Computed values

Sn₂CdCaP₄ (space group I4̄); r2SCAN+D3(BJ)-ATM; E_f: -0.35 eV/atom
Cu₃SbS₄ (space group P4̄3m); r2SCAN+D4; E_f: -0.36 eV/atom; vs measured: Cu3SbS4 (I-42m): formation enthalpy = -248 kJ/mol (powder, 298 K, EMF)
InAgY₄ (space group P4/mmm); DFT (r2SCAN); E_f: -0.31 eV/atom
NiZrF6 (space group R-3); DFT (r2SCAN); E_f: -3.35 eV/atom
V₃NbO₁₀ (space group Pm); r2SCAN+rVV10 (remark: doubtful: it includes the strain energy of another functional's geometry); E_f: -2.61 eV/atom
InCuSiGeO₆ (space group R3); RPA@r2SCAN; E_f: -1.76 eV/atom
ScTlSSe (space group P-6m2); optB88-vdW; E_f: -1.50 eV/atom
ZrGe (space group Fm-3m); DFT (LDA); E_f: -0.84 eV/atom
ordered In₀.₂₅Al₀.₇₅P₀.₇₅As₀.₂₅ (space group P3m1); DFT (LDA); E_f: -0.46 eV/atom
SnPd₂Au₂Sb (space group I4mm); SOGGA11; E_f: -0.30 eV/atom
LaPdGe (space group P63/mmc); DFT (r2SCAN); E_f: -1.00 eV/atom
BaMgAuAg (space group R3m); MACE-MPA-0 (machine-learned potential); E_f: -0.47 eV/atom
AlInCuLiS₄ (space group I4̄); PET-OMAD-S+D3(BJ) (machine-learned potential); E_f: -0.95 eV/atom
ScRhS (space group F-43m); DFT (PBEsol); E_f: -1.08 eV/atom
Pt5Cu (space group P-62m); SCAN+rVV10; E_f: -0.01 eV/atom
ZrLiRb₂OF₅ (space group I4mm); r2SCAN+D3(BJ)-ATM; E_f: -3.41 eV/atom
GaRu₂Ti₃ (space group P4/mmm); DFT (r2SCAN); E_f: -0.69 eV/atom
Pb₂Ru (space group I4/mcm); r2SCAN+SOC; E_f: 0.25 eV/atom
CuKS (space group P6₃/mmc); DFT (LDA); E_f: -0.87 eV/atom
NiSn2 (space group Fm-3m); MS2 (remark: doubtful: it includes the strain energy of another functional's geometry); E_f: -0.26 eV/atom
W₂BaS₆ (space group C2/m); DFT (r2SCAN); E_f: -1.01 eV/atom
Li2ReBr5Cl (space group P1); r2SCAN+rVV10 (remark: not the ground state); E_f: -1.27 eV/atom
NbCsTeO₆ (space group P312); r2SCAN+rVV10; E_f: -2.02 eV/atom
AgMo₃ (space group Pm3̄n); MACE-MPA-0 (machine-learned potential); E_f: 0.37 eV/atom